Computed values

CdHgSeTe (R3m), neutral Cd vacancy, 28-atom cell
functional: DFT-r2SCAN
mean outward NN displacement Δr around the defect: -0.314 angstrom
greatest distance moved by any host atom: 0.333 angstrom

CoGeSi (F-43m)
functional: DFT (LDA)
incompressibility: 157 GPa

Ge4NiPdRu2 (Pm)
functional: DFT-PBEsol
density of states N(E) averaged over approximately EF ± 0.4 eV: 0.398 states/eV per atom

As4Cd2GeSn (I-42m)
functional: DFT (LDA)
theoretical band-gap energy: 0.00 eV

CrMnSi2Y (I-4m2)
functional: PBEsol+DMFT
largest paramagnetic-state d-shell local moment at long times: 1.925 μ_B
largest equal-time local magnetic moment of any d shell: 2.600 μ_B

Al2O3 (100) (Cmc21), 9.7 Å slab
functional: DFT-PBEsol
theoretical Eg^dir: 2.379 eV
observed: bulk Al2O3 (corundum (alpha), R-3c): optical gap = 8.8 eV (300 K, optical spectroscopy)

Mg3Y3CuZnGa (P3)
functional: r2SCAN+D3(BJ)-ATM
density of states N(E) averaged over approximately EF ± 0.4 eV: 0.692 states/eV per atom

Cd3Hg2S4Se2Zn (P1)
functional: sX-LDA
theoretical band-gap energy: 1.03 eV

AsGa2Sb (P3m1), Ge_{Ga} center (next to 4 Sb), on 1 of 16 sublattice sites
functional: PET-OMat-S (machine-learned potential)
ΔE_sub: 0.68 eV

AlInSe2 (C2/c)
functional: DFT-HSE06
V/N: 28.0 Å³/atom

BeCdS4Zn2 (R3m), Cd_{Zn} (q = 0) center (site 2 of 2), 32-atom cell, μi = μi(pure element)
functional: DFT-HSE06
remark: doubtful: it includes the strain energy of another functional's geometry
E_f: 0.73 eV

HfSe6Ta2 (C2/m)
functional: r2SCAN+D3(BJ)
density of states N(E) averaged over approximately EF ± 0.2 eV: 0.482 states/eV per atom

CuLa3S7Si (P63), In_{Si} center, on 1 of 4 sublattice sites
functional: DFT-PBEsol
ΔE_sub: 1.93 eV

Heusler HfNi2Sn, Ti_{Hf} center, on 1 of 8 sublattice sites
functional: DFT-r2SCAN
density of states N(E) averaged over approximately EF ± 0.4 eV: 0.503 states/eV per atom

InGa3Al4Se8 (P3m1), neutral Ga-on-Se antisite (site 5 of 8), 48-atom cell, from the pure elements
functional: DFT (LDA)
remark: doubtful: it includes the strain energy of another functional's geometry
E_f: 2.85 eV

Ta2WGe6 (C222)
functional: DFT-r2SCAN
unit-cell edge length a: 4.915 angstrom
lattice parameter b: 8.595 angstrom
cell parameter along the c axis: 6.697 angstrom
calculated density: 11.52 g/cc
average nearest-neighbor distance: 2.637 angstrom
minimum atomic pair distance r_min: 2.629 angstrom